According to CHGNet 0.3.0 (machine-learned potential), ZnP2O6 (Cc) (+2% uniaxial strain along [100]) has a mean atomic volume of 14 Å^3/atom. In experiments on unstrained ZnP2O6 (Cc), the volume is 13.17 Å³/atom (293 K, diffraction).
At the GGA-PBE level, Al2In2Sb3As (R3m) shows a min. optical phonon freq. at Γ (imag. as negative) of 30.44 cm⁻¹.
According to r²SCAN, MnCoNiGe (F-43m) has a density of states within about 0.2 eV of the Fermi energy of 0.376 states/eV per atom, a Fermi velocity averaged over the Fermi surface of 4.903 10⁵ m/s, a spin polarisation near the Fermi level of -11.41 % and a max. atomic spin moment ms of 3.536 Bohr magnetons.
According to GGA-PBEsol, Co4S5F3 (Imm2) (remark: doubtful: it includes the strain energy of another functional's geometry) has an enthalpy of formation of -0.7 eV/atom.